In15WSe16S8 (No. 8) | r2SCAN+rVV10 | crystallographic density D_x: 4.41 g/cm³ | signed distance to the hull of all other phases (positive above): 174 meV atom⁻¹ | E_coh per atom: 3.44 eV/atom
Ca2CoSi2O7 (No. 113) | DFT-HSE06 | calculated band-gap energy: 4.45 eV
Hg2CdTe2Se (No. 44) | r2SCAN+rVV10 | ΔH_f: -0.32 eV/atom
HoTe3 (Cmcm) | r2SCAN+D3 (remark: 4f moments left out) | magnetic moment: 0.00 μ_B/atom
LiFe6Ge5 (R-3m) | DFT-r2SCAN | atomic volume: 13.4 A^3/atom; vs experiment: volume 13.38 Å³/atom (diffraction)
BiSb3S6 (No. 26) | G0W0 from r2SCAN | calculated smallest vertical QP gap minus fundamental QP gap (G₀W₀ without e–h interaction): 0.00 eV
K4As2Se5 (Cm) | DFT-HSE06 | calculated E_g (direct): 2.41 eV | calculated E_gap with SO coupling: 2.32 eV
ZnInAsTe (R3m), (11-20) surface | r2SCAN+rVV10 | surface energy σ: 0.58 J m-2